Calculated properties

Calculations on the (010) surface plane of LuWO<sub>4</sub> in P2/c with PET-MAD yield an adsorption energy of intact H<sub>2</sub>O from a machine-learned potential, with geometries optimized by the same potential of -1.01 eV. With an optimally tuned hybrid with spin-orbit coupling, we obtain for HgCdS<sub>2</sub> in P-4m2 a theoretical band gap of 1.44 eV. Calculations on ThCl<sub>2</sub> in P6<sub>3</sub>/mmc with r²SCAN+rVV10 yield an exfoliation energy normalised by in-plane area of 14.8 meV Å⁻². Calculations on Rb<sub>2</sub>Cd<sub>2</sub>TeO<sub>6</sub> in C2/m with r2SCAN yield a density of 5.60 g/cm3, an energy above the convex hull of competing phases of -29 meV/atom and a cohesive energy per atom of 3.54 eV atom⁻¹. When Bi12TiO20 (I23) is measured, the volume is 16.09 Å³/atom (293 K, diffraction). Calculations on sillenite-type Bi<sub>12</sub>TiO<sub>20</sub> with r2SCAN yield a volume per atom of 16.2 A^3/atom. Calculations on Ba7Zn8Hf(CO3)8F16 in P1 with r2SCAN yield a compression modulus of 48 GPa. Calculations on Ba<sub>2</sub>HfTiO<sub>6</sub> in Fm-3m with r2SCAN yield an E<sub>form</sub> of -3.53 eV atom⁻¹. With DD-r²SCANH with spin-orbit coupling, we obtain for CuZn<sub>3</sub>InS<sub>5</sub> in P1 a DD-r2SCANH minimum direct gap minus fundamental gap of 0.00 eV. With PBE0, we obtain for K<sub>8</sub>Li<sub>8</sub>Pb<sub>7</sub>AlF<sub>48</sub> in C2 (remark: the magnetic order is undecided) a magnetic moment per atom of 0.01 Bohr magnetons per atom. Calculations on the (121) surface of Co4Pt in I4/m with r2SCAN (remark: on (121), next to Co) yield a r²SCAN co-adsorption energy of adjacent H<sub>2</sub>S fragments of -1.85 eV. With r2SCAN, we obtain for Y<sub>4</sub>As<sub>3</sub> in R-3m a theoretical band gap of 0.00 eV. Calculations on the (10-1) surface plane of MgTi<sub>5</sub>N<sub>6</sub> in C2/m with r2SCAN yield a specific surface energy of 1.44 J/m².